Calculations on Co6Zn2CdSi3 [No. 65] with SevenNet-0 (machine-learned potential) yield a bulk modulus of 193 GPa.
With r2SCAN+SOC, we obtain for the LaFeAl4(001) surface [No. 51] (thickness t = 6.9 Å) a net moment of 0.37 μB/atom.
Calculations on In2Al4Te5Se [No. 8] with LDA yield a mean electron mass of 0.26 m_e.
With SOGGA, we obtain for LaYSc8Ni10 [No. 139] a density of states within about 0.4 eV of the Fermi level of 0.716 states/eV per atom.
With r2SCAN+D3(BJ), we obtain for the Ti3AlO(110) surface [No. 63] (thickness t = 11.6 Å) a surface energy of 2.62 J/m2.
Calculations on Sr2Al3 [No. 63] with PBEsol yield a volume of 28.2 Å³/atom.
With r2SCAN, we obtain for MgScCu4 [No. 216] an energy of formation of -0.23 eV/atom.
Calculations on Ge_Al (site 3 of 4) in CdAl4As4S [No. 160] (substituted fraction x = 1/16) with r2SCAN (remark: doubtful: the moment doesn't fit the electron count, so bands are partly filled on this k-mesh) yield a net spin moment of the cell of 0.625 μB and a largest spin moment on one atom of 0.107 μB.
With r2SCAN, we obtain for cubic perovskite BaRuO3 [No. 221] a density of 7.293 g/cm³, a mean distance to the nearest neighbour of 2.179 Å, a lattice constant a of 4.025 Å and a mean distance from Ba to its 5 nearest neighbours of 2.846 Å. Experiment gives BaRuO3 (Pm-3m) a = 4.006 Å (powder X-ray diffraction).
Calculations on neutral Sn_Pb (next to 6 S) in Pb4SnS4Se [No. 12] (vs. pure elements, 30 atoms/cell) with LDA (remark: doubtful: it includes the strain energy of another functional's geometry) yield a defect formation energy of 0.29 eV.
Calculations on N_C in SrMo2Si2C [No. 123] (substituted fraction x = 1/4) with r2SCAN yield a substitution energy of -1.11 eV.
With r2SCAN, we obtain for a neutral N vacancy (site 4 of 5) in V2W3N5 [Cm] (30-atom cell) a density of states within about 0.4 eV of the Fermi level of 0.406 states/eV per atom.